| crystal | space group | system | theory | result | experiment |
|---|---|---|---|---|---|
| bismuthinite (Bi2S3) | Pnma | at p = 2 GPa | r2SCAN+D3(BJ) | longest S bond length in the first coordination shell 2.977 Å; volumetric strain -4.724 % | - |
| GeCSi6 | Cmm2 | - | DFT-PBEsol | E_f 0.28 eV/atom | - |
| W2RuB2 | P4/mbm | - | DFT-r2SCAN | density of states within about 0.2 eV of the Fermi energy 0.621 states/eV per atom | - |
| Cs2Li4WO6 | P-3m1 | - | DFT-r2SCAN | E_f -2.04 eV/atom | - |
| CdGeTeO6 | P-31m | -1.5% biaxial strain parallel to (0001) | r2SCAN+D3(BJ) | lattice parameter a 5.085 Å; lattice constant c 9.783 Å; crystal density 6.195 g/cc; average nearest-neighbor distance 1.940 Å; shortest Ge–X distance (X in the first shell) 1.897 Å; longest Ge bond length in the first coordination shell 1.897 Å | - |
| C14H8S2 | P21/c | - | optB88-vdW | CBM effective mass 2.06 m_e | - |
| ordered MoS1.5Te0.25Se0.25 | Pm | - | r2SCAN+D3(BJ) | average distance from the Mo site to its 6 nearest neighbors 2.459 Å | - |
| V2MoO8 | Cmm2 | - | CHGNet 0.3.0 (machine-learned potential) | mean atomic volume 13.7 Å³/atom | volume = 13.18 Å³/atom (diffraction) |
| BiPTe2S4 | P1 | - | DFT-HSE06 | calculated band gap 1.68 eV | - |
| ordered Ge0.5Si0.5O2 | Cmmm | at the lattice parameters of SnSiO4 | DFT-HSE06 | calculated band gap 3.21 eV | - |
| MnP-type MoAs | - | - | DFT-PBEsol | density of states within about 0.2 eV of the Fermi energy 0.589 states/eV per atom | - |
| LiAgPb2Cl6 | R3 | - | DFT (LDA) | E_f -1.27 eV/atom | - |
| BaYCu2Si2 | P-3m1 | - | DFT (LDA) | mean atomic volume 20.3 Å³/atom | - |
| inverse Heusler Mn2CoSi | F-43m | - | DFT-PBEsol | C12 209.2 GPa; C44 167.3 GPa; highest spin magnetic moment among all atomic sites 2.478 Bohr magnetons; Hill-averaged Poisson ratio 0.309; isotropic aggregate V_P 7.134 km s⁻¹; speed of sound (shear waves, polycrystal) 3.749 km s⁻¹ | - |
| Li3Mg | Fm-3m | - | DFT-PBEsol | crystal density 0.939 g/cc; average nearest-neighbor distance 2.959 Å; lattice parameter a 6.835 Å; average distance from the Mg site to its 8 nearest neighbors 2.959 Å | - |
| ordered Zr0.25Ti0.75V2N | I4mm | - | BEEF-vdW | calculated band gap 0.00 eV | - |